Simulation summary

1. NiCoO2 (R-3m): HSE06 formation energy -1.16 eV per atom
2. Ag1 Au4 Sb3 Sr2 (#115): HSE06 volume 24.9 Å³ per atom
3. ordered In0.5GaAl0.5O3 (#148): r2SCAN lowest optical phonon at the zone centre (negative if imaginary) 116.1 cm⁻¹
4. As1 Pd1 Ru1 (#216): r²SCAN+rVV10 volume 15.7 Å³ per atom
5. ordered NaAgBr1.5I0.5 (#123): PBE0 calculated band gap 2.59 eV
6. Pd5Pb7 (I4mm), on the lattice of Pd5Sn7: HSE03 calculated band gap 0.00 eV
7. Au2 Mg1 Si1 Te4 (#82): HSE06 volume 30.5 Å³ per atom
8. Cu1 Hf1 Ir1 (#63): r2SCAN (remark: without LO-TO splitting) highest zone-center phonon 232 cm⁻¹
9. Co1 Ga1 Pd1 Ti1 (#216): MACE-MPA-0 (machine-learned potential) (remark: doubtful: the cell is unstable against strain in DFT) bulk modulus 176 GPa
10. Cl1 F3 Pt2 Te2 (#1): HSE06 calculated band gap 2.17 eV
11. In4N3Sb (P3m1), on the lattice of In4N3As: HSEsol+SOC density of states within about 0.2 eV of the Fermi level 0.146 states/eV per atom
12. Pt1 S2 Se2 Sn1 (#44): DD-PBE0+SOC calculated smallest direct gap 1.295 eV
13. Ag1 Mg1 Pd1 Y1 (#216): PET-OMAD-S (machine-learned potential) shear modulus (Hill average) 20.29 GPa, Young's modulus (Hill average) 56.15 GPa, elastic constant C11 106.7 GPa, elastic constant C12 67.64 GPa, elastic constant C44 20.82 GPa, Poisson's ratio (Hill average) 0.384
14. C1 Mo1 N1 Zr2 (#5): MACE-MPA-0 (machine-learned potential) lowest optical phonon at the zone centre (negative if imaginary) 97.75 cm⁻¹
15. Bi2 In2 Sn1 (#12), +1% equibiaxial strain in (100): r2SCAN lowest optical phonon at the zone centre (negative if imaginary) 10.99 cm⁻¹
16. Al1 Au2 Y1 (#225), fixed ZrAu2Al cell: WC density of states within about 0.2 eV of the Fermi level 0.405 states/eV per atom, mean Fermi velocity 7.928 10⁵ m/s
17. Ga2Al3N5 (R3m), -1.2% biaxial strain in the (0001) plane: HSE06 calculated band gap 4.24 eV; vs observed: Al0.6Ga0.4N (alloy, wurtzite, P63mc): band gap = 4.72 eV (film, 295 K, optical transmission)
18. Cs2 O6 Te1 Ti1 (#225): mBJ median energy of the optical transitions 5.636 eV
19. Ge1 Zr2 (#140): mBEEF formation energy -0.79 eV per atom
20. ordered Sn0.5Ge0.5 (#156): LAK density of states within about 0.2 eV of the Fermi level 0.115 states/eV per atom
21. Cu2 Ta1 (#194): PET-OMat-S (machine-learned potential) bulk modulus 172 GPa
22. Ag3 As1 Se4 (#215), -1.6% equibiaxial strain in (111): BLYP density of states within about 0.2 eV of the Fermi level 0.716 states/eV per atom, energy relative to the unstrained cell 2.102 meV/atom, mean in-plane stress, positive in tension -0.764 GPa
23. Ba1 Ni1 Si1 (#129): PBEsol volume 25.8 Å³ per atom
24. Ga5Al3Sb4As4 (Amm2): PBEsol volume 25.7 Å³ per atom
25. Ge1 K2 Mg1 O4 (#82): r²SCAN+D3(BJ) volume 15.2 Å³ per atom
26. HfTiPtSe6 (P3m1): rVV10 calculated band gap 0.00 eV
27. In2Ga4AsP3Bi2 (C2): r2SCAN formation energy -0.22 eV per atom
28. Mo2 Nb1 W1 (#123): PBEsol (remark: without LO-TO splitting) highest zone-center phonon 274 cm⁻¹
29. ordered Ga0.5Al0.5As0.5Sb0.5 (#156): PET-MAD-S 1.6 (machine-learned potential) (remark: without LO-TO splitting) highest zone-center phonon 364 cm⁻¹
30. C2 Ta2 Ti1 V1 (#6): r2SCAN phonon-limited resistivity at 300 K 20.7 μΩ cm
31. As1 Cd1 Ge1 P1 (#160): PET-OMAD-S (machine-learned potential) shear modulus (Hill average) 20.81 GPa, Young's modulus (Hill average) 55.88 GPa, elastic constant C11 90.22 GPa, elastic constant C12 52.12 GPa, elastic constant C13 36.93 GPa, elastic constant C33 98.98 GPa
32. Ag1 Ba1 Sn1 (#44): rev-vdW-DF2 volume 30.9 Å³ per atom